First-principles data

AlNb5 in Cmmm by HISS => theoretical band gap Eg 0.00 eV
V2TaS5Se in P3m1 by HSE06+D3(BJ) => magnetic moment 0.32 μB/atom
SnPb2BaTe4 in P2/m by PBEsol (remark: without LO-TO splitting) => top zone-centre optical mode 118 cm-1
Co6MoNb in P4/mmm by MACE-MPA-0 (machine-learned potential) => polycrystalline shear modulus in the Voigt-Reuss-Hill approximation 100.5 GPa, Hill Young's modulus EH 259.2 GPa, elastic constant C11 303.4 GPa, elastic constant C12 168.7 GPa, elastic constant C13 155.9 GPa, elastic constant C33 285.3 GPa
Sc2LaCu in P4mm by PET-OMat-S (machine-learned potential) => min. optical phonon freq. at Γ (imag. as negative) 78.40 cm-1
Sr2Ca4TeSe4S in C2 by r2SCAN => ρ_calc 3.980 g/cm3, average nearest-neighbour interatomic distance 2.978 Å, unit cell dimension a 7.457 Å, b lattice parameter 12.92 Å, c 7.456 Å, β (conventional cell) 109.5 deg
NiWO4 in P2/c, -2% biaxial strain in the (001) plane by r2SCAN (remark: not the ground state) => maximum spin magnetic moment on a single atom 1.661 μB, E_strained − E_unstrained 8.354 meV atom⁻¹, half-trace of the in-plane stress tensor (compression negative) -6.485 GPa [measured: NiWO4 (P2/c): ordered moment 2.25 μB (for Ni, by neutron diffraction, on a single crystal)]
CeMg2Si2-type Pd2BaAs2 by r2SCAN => unit cell dimension a 4.375 Å, c 5.817 Å, ρ_calc 7.456 g/cm3, average nearest-neighbour interatomic distance 2.740 Å [measured: a = 4.346, c = 5.758 Å (CeMg2Si2 type)]
BaRuP in P4/nmm by r²SCAN+D3(BJ) => theoretical band gap Eg 0.00 eV
Al2GaIn2As5 in R3m by HISS => electron effective mass m* 0.10 m0
PtTa7 in I4/mmm, -1% axial strain in the [100] direction by r2SCAN => average volume per atom 17.4 A^3/atom
AgCuHgGeSe4 in I-4 by PBEsol => polycrystalline shear modulus in the Voigt-Reuss-Hill approximation 18.58 GPa, Hill Young's modulus EH 50.62 GPa, elastic constant C11 78.29 GPa, elastic constant C12 54.40 GPa, elastic constant C13 53.72 GPa, elastic constant C33 70.92 GPa
InFeF6 in R-3 by GW (G0W0 from HSE06) (remark: not the ground state) => theoretical band gap Eg 8.30 eV
Cu4PtRuMg2 in I4/mmm by PBEsol+DMFT => maximum long-time d-shell magnetic moment in the paramagnetic phase 0.521 μB, largest instantaneous d-electron local moment 1.426 μB, quasiparticle mass renormalisation 1.493
GaFe7 in Fm-3m by r2SCAN => formation energy from the elements 0.00 eV per atom
KCsS in P4_2/mmc by r2SCAN => electron effective mass m* 0.38 m0